formula	space group	functional	calculated direct band gap [eV]	experimental value
tetragonal CsGaH₄	P4₂/nmc	DFT-HSE06	5.74	-
rhombohedral RaPoO₃	R3m	r2SCAN+rVV10	0.71	-
zircon-type scandium orthovanadate	-	DFT-HSE06	4.17	optical gap 3.49 eV (77 K, lowest band of the luminescence excitation spectrum)
tetragonal RbCaHF₂	P4/mmm	DFT-HSE06	6.14	-